## zinc-blende GaSb in F-43m, (110) surface, 17.6 Å film
GGA-PBE results
calculated minimum direct band gap: 0.410 eV
experimental value: bulk GaSb (F-43m): band gap = 0.67 eV (298 K)

## Al<sub>2</sub>AsInP<sub>2</sub>(1 0 0) surface in No. 44, t<sub>film</sub> = 4.0 Å
PBE0@PBE results
calculated minimum direct band gap: 3.467 eV

## Cd<sub>4</sub>MgS<sub>4</sub>Te in No. 119
GGA-PBE results
calculated minimum direct band gap: 0.692 eV

## chalcopyrite AgInS<sub>2</sub>(1 1 0) surface in No. 122, t<sub>film</sub> = 4.1 Å
HSE06@PBE results
calculated minimum direct band gap: 3.049 eV
experimental value: bulk AgInS2 (chalcopyrite, I-42d): band gap = 1.9 eV (298 K, low-temperature form)

## Zn5S3Se2 in R3m
GGA-PBEsol results
calculated minimum direct band gap: 1.401 eV

## w-BN(11-20) surface in No. 186, t<sub>film</sub> = 6.4 Å
HSE06@PBE results
calculated minimum direct band gap: 5.495 eV
experimental value: BN (hexagonal (layered), P63/mmc): smallest direct gap = 6.42 eV (film, 300 K, photocurrent excitation spectroscopy)

## Mg<sub>5</sub>O<sub>6</sub>Zn(1 0 0) surface in No. 12, t<sub>film</sub> = 4.5 Å
GGA-PBE results
calculated minimum direct band gap: 0.560 eV

## Al<sub>3</sub>As<sub>2</sub>P(0 1 0) surface in No. 9, t<sub>film</sub> = 17.9 Å
HSE06@PBE results
calculated minimum direct band gap: 2.075 eV

## AlAsIn<sub>2</sub>Sb<sub>2</sub> in No. 44
r²SCAN results
calculated minimum direct band gap: 0.418 eV

## S<sub>3</sub>Sb<sub>4</sub>Te<sub>3</sub> in No. 8, two-dimensional structure, number of layers: 1
HSE06@PBE results
calculated minimum direct band gap: 1.383 eV

## SeTeZn<sub>2</sub> in No. 160
DFT-LDA results
calculated minimum direct band gap: 0.479 eV
experimental value: ZnSe0.5Te0.5 (alloy, F-43m): band gap = 2.12 eV

## NbVO5 in Cm, (010) surface, 9.2 Å film
HSE03 results
calculated minimum direct band gap: 3.053 eV